Compound; Symmetry; System; measured; Functional; Remark; Result
ZrMo2O8; #164; Pd substitutional on Mo, 25% Pd; -; r2SCAN+D3(BJ)-ATM; doubtful; calculated largest energy gap near the Fermi level 1.470 eV
hexagonal Ga2S3; -; As substitutional on Ga (site 1 of 2), 1 in 12; undoped Ga2S3 (α): optical gap = 3.42 eV (77 K); r2SCAN+SOC; -; "calculated largest energy gap near the Fermi level 1.860 eV; calculated gap between the highest occupied and lowest unoccupied levels 1.860 eV"
AcOH; #166; -; -; HSE; -; "calculated largest energy gap near the Fermi level 4.417 eV; calculated gap between the highest occupied and lowest unoccupied levels 4.417 eV"
Cd4Hg3Te7; #5; Al substitutional on Cd (site 3 of 4), 1 in 8; -; HSE; -; "calculated largest energy gap near the Fermi level 0.490 eV; calculated gap between the highest occupied and lowest unoccupied levels 0.000 eV"
Mg2Cd4SeTe5; P3m1; neutral Cd-on-Te antisite (site 2 of 5), 48-atom cell; -; SCAN+rVV10; -; calculated largest energy gap near the Fermi level 0.659 eV
SnSi5C6; Pmm2; neutral O interstitial, 48-atom cell; -; PBEsol+D3(BJ); -; "calculated largest energy gap near the Fermi level 0.700 eV; calculated gap between the highest occupied and lowest unoccupied levels 0.700 eV"
MgAl2O4; Cmcm; P substituting for Mg, 1 in 10; -; GW (G₀W₀@r2SCAN); -; "calculated largest energy gap near the Fermi level 3.857 eV; calculated gap between the highest occupied and lowest unoccupied levels 3.857 eV"
ZrGe2O6; C2/c; Y substituting for Zr, 1 in 4; -; r²SCAN; -; "calculated largest energy gap near the Fermi level 4.625 eV; calculated gap between the highest occupied and lowest unoccupied levels 0.000 eV"
Ca2NI; P63/mmc; -; -; DD-r2SCANH; -; "calculated largest energy gap near the Fermi level 4.049 eV; calculated gap between the highest occupied and lowest unoccupied levels 4.049 eV"
Pb2CdS2Se; #1; -; -; GGA-PBEsol; -; "calculated largest energy gap near the Fermi level 0.475 eV; calculated gap between the highest occupied and lowest unoccupied levels 0.475 eV"
Ti2Sn3S6Se4; #156; neutral S-site vacancy (site 2 of 6), 45-atom cell; -; PBEsol0; -; "calculated largest energy gap near the Fermi level 0.540 eV; calculated gap between the highest occupied and lowest unoccupied levels 0.432 eV; largest on-site spin moment 0.588 μ_B"
Na3LiI4; #65; -; -; HSE; -; "calculated largest energy gap near the Fermi level 4.750 eV; calculated gap between the highest occupied and lowest unoccupied levels 4.750 eV"
CsHO; Pnma; Rb substituting for Cs, 1 in 16; -; HISS+SOC; -; "calculated largest energy gap near the Fermi level 6.234 eV; calculated gap between the highest occupied and lowest unoccupied levels 6.234 eV"
TaVO5; Pmc21; -; -; r2SCANh; -; "calculated largest energy gap near the Fermi level 2.692 eV; calculated gap between the highest occupied and lowest unoccupied levels 2.692 eV"
Na2CdGeSe4; #82; Ga substitutional on Ge, 1 in 4; -; HSE; -; "calculated largest energy gap near the Fermi level 2.456 eV; calculated gap between the highest occupied and lowest unoccupied levels 0.000 eV"
Ga8P6AsSb; #38; N substitutional on P (site 3 of 3), 16.7% N; -; HSE; -; "calculated largest energy gap near the Fermi level 0.243 eV; calculated gap between the highest occupied and lowest unoccupied levels 0.243 eV"
ScIn2GaO6; #8; -; -; HLE17; -; "calculated largest energy gap near the Fermi level 2.795 eV; calculated gap between the highest occupied and lowest unoccupied levels 2.795 eV"
Ba2BiTaO6; #148; neutral Ta-on-Bi antisite, 40-atom cell; Ba2BiTaO6 (R-3): band gap = 3.2 eV (film, 40 nm, optical absorption); HSE; -; "calculated largest energy gap near the Fermi level 2.314 eV; calculated gap between the highest occupied and lowest unoccupied levels 0.394 eV; total magnetic moment per cell 2 μ_B; largest on-site spin moment 1.199 μ_B"
CsHF; #12; neutral Cs-site vacancy, 24-atom cell; -; HSE; -; "calculated largest energy gap near the Fermi level 3.373 eV; calculated gap between the highest occupied and lowest unoccupied levels 2.333 eV; total magnetic moment per cell 1 μ_B; largest on-site spin moment 0.105 μ_B"
Cd3Hg3S2Te4; Pm; Se substituting for Te (site 2 of 4), 1 in 8; -; HISS+SOC; -; "calculated largest energy gap near the Fermi level 0.351 eV; calculated gap between the highest occupied and lowest unoccupied levels 0.351 eV"
BePbZn6S8; Cm; neutral S vacancy (site 3 of 8), 32-atom cell; -; HSE; -; "calculated largest energy gap near the Fermi level 1.149 eV; calculated gap between the highest occupied and lowest unoccupied levels 0.546 eV"
Cu2O; #224; Cr substitutional on Cu, 1 in 16; undoped Cu2O (cuprite, Pn-3m): band gap = 2.2 eV; CAM-B3LYP; -; "calculated largest energy gap near the Fermi level 3.880 eV; calculated gap between the highest occupied and lowest unoccupied levels 3.880 eV; total magnetic moment per cell 5 μ_B; largest on-site spin moment 4.004 μ_B"
Cd4Zn4S5Te3; P3m1; neutral Zn-on-Te antisite (next to 3 Cd and 1 Zn), 48-atom cell; -; GGA-PBEsol; -; "calculated largest energy gap near the Fermi level 0.310 eV; calculated gap between the highest occupied and lowest unoccupied levels 0.310 eV"
orthorhombic SnS; #62; Ca substitutional on Sn, 1 in 16; undoped SnS (orthorhombic, Pnma): band gap = 1.08 eV (single crystal, 300 K, indirect, optical absorption); DFT-LDA; -; "calculated largest energy gap near the Fermi level 0.937 eV; calculated gap between the highest occupied and lowest unoccupied levels 0.937 eV"